Simulation summary

compound; symmetry; system; functional; remark; result; lab value
Co5Pd2; No. 12; -; MACE-MPA-0 (machine-learned potential); -; "shear modulus (Hill average) 79.45 GPa; Young's modulus (Hill average) 208.3 GPa; Poisson's ratio (Hill average) 0.311; longitudinal speed of sound in a polycrystal 5.454 km/s; transverse speed of sound in a polycrystal 2.855 km/s; elastic Debye temperature 411.3 K"; -
AlN (aluminium nitride); No. 194; at a pressure of 1.5 GPa; GW (G0W0@PBEsol); -; theoretical smallest direct gap 4.007 eV; AlN (F-43m): smallest direct gap = 5.93 eV (film, spectroscopic ellipsometry)
PbSnO2S; No. 123; -; LAK; -; theoretical band gap 0.00 eV; -
Lu8Te; No. 189; -; r²SCAN; -; "lattice constant a 8.949 Å; lattice constant c 3.690 Å; density 9.911 g/cm³; mean distance to the nearest neighbour 3.208 Å; shortest distance from Te to its first shell of neighbours 3.091 Å; longest distance from Te to its first shell of neighbours 3.690 Å"; a = 9, c = 3.687 Å (diffraction)
Ca2BiNbO6; Pmm2; -; r²SCAN+rVV10; -; formation energy -2.55 eV per atom; -
L21 NbFe2Al; -; +1.5% isotropic strain within the (001) plane; PBEsol; without LO-TO splitting; highest zone-center phonon frequency 348 cm⁻¹; -
Cd2SeTe; No. 160; -1% isotropic strain within the (0001) plane; PET-MAD-S 1.6+D3(BJ) (machine-learned potential); -; lowest optical phonon at the zone centre (negative if imaginary) 31.59 cm⁻¹; -
Co3PtSi4; No. 146; -; PET-OMat-S (machine-learned potential); without LO-TO splitting; highest zone-center phonon frequency 394 cm⁻¹; -
Ti2NbVO8; Pmmm; -; SevenNet-0 (machine-learned potential); -; volume 11.1 Å³ per atom; -
KLaSn2O6; P4/mmm; -; r²SCAN; -; mean electron effective mass 0.24 electron masses; -
cubic Laves phase yttrium dialuminide; -; -; MACE-MPA-0 (machine-learned potential); -; "longitudinal speed of sound in a polycrystal 6.090 km/s; transverse speed of sound in a polycrystal 3.765 km/s; elastic Debye temperature 452.6 K"; Debye temperature = 289 K (MgCu2 type, from Bloch-Grüneisen fit to resistivity, Bloch-Grüneisen resistivity fit)
InGaSe3; No. 194; with the lattice vectors of InGaS3; PBE; -; density of states at the Fermi level 0.024 states/eV per atom; -
SnSi7; No. 215; -0.5% isotropic strain within the (001) plane; GFN1-xTB (tight binding); -; "energy relative to the unstrained cell 0.432 meV/atom; mean in-plane stress, positive in tension -0.608 GPa"; -
ScIn3O6; No. 164; -; mBJ; -; mean electron effective mass 0.38 electron masses; -
Y3Sc2GaN6; Cm; -; SevenNet-0 (machine-learned potential); -; formation energy -1.48 eV per atom; -
NaAuO; No. 67; with the lattice vectors of InAuO; PBE+D4; -; theoretical band gap 1.69 eV; -
ScGaO3; No. 155; ordering with R32 symmetry, 75% of pairs unlike; MACE-MPA-0 (machine-learned potential); -; energy relative to the R3c order 10.06 meV/atom; -
Sr3PSb; No. 25; -; PBEsol; -; formation energy -0.84 eV per atom; -
MgCo3O4; P2/m; -3.6% uniaxial strain along [010]; PET-OMat-S (machine-learned potential); doubtful; "energy relative to the unstrained cell 9.117 meV/atom; uniaxial stress, positive in tension -8.371 GPa"; -
HfZrS4; No. 164; -; PBE+D3(BJ); -; static dielectric constant 34.0; -
PbBi2Te4; -; nanosheet; HSE06@PBE; -; electron affinity 4.14 eV; -
SbAgSn2Al2; No. 187; -; PBEsol; doubtful: it includes the strain energy of another functional's geometry; formation energy 0.16 eV per atom; -
NbWS2Se2; Pm; +0.75% uniaxial strain along [010]; GFN1-xTB (tight binding); -; volume 17.5 Å³ per atom; -
CdZn3Se2Te2; P-4m2; -; PBE; -; "density 5.351 g/cm³; mean distance to the nearest neighbour 2.598 Å; lattice constant a 4.290 Å; lattice constant c 12.17 Å; mean distance from the Se site to its 4 nearest neighbours 2.534 Å"; -
TiSi3O8; P3; at 1.5 GPa; WC; -; mean electron effective mass 3.40 electron masses; -
PbBiFeTiO6; Imm2; -1% biaxial strain in the (100) plane; PBEsol; -; volume 13.0 Å³ per atom; -
GaTe (gallium(II) telluride); No. 186; -; r²SCAN+rVV10; -; formation energy -0.41 eV per atom; GaTe (C2/m): formation enthalpy = -78.8 kJ/mol (298 K, calorimetry)
Ta (tantalum metal); No. 229; -; spline MEAM (force field); -; volume 18.4 Å³ per atom; volume = 18.06 Å³/atom (diffraction)
LuTaO4 (lutetium orthotantalate); No. 30; -; HSEsol; doubtful: it includes the strain energy of another functional's geometry; energy relative to the P2/c order 37.95 meV/atom; -
zincblende gallium bismide; No. 216; -; PBE; -; "density of states within about 0.2 eV of the Fermi level 0.114 states/eV per atom; shear modulus (Hill average) 19.91 GPa; Young's modulus (Hill average) 50.57 GPa; elastic constant C11 54.78 GPa; elastic constant C12 27.61 GPa; elastic constant C44 25.72 GPa"; -
In3GaAs3Bi; No. 38; -; MACE-MPA-0 (machine-learned potential); -; bulk modulus 42 GPa; -
BaSnPCl; No. 160; -; PBE; doubtful: it includes the strain energy of another functional's geometry; formation energy -1.17 eV per atom; -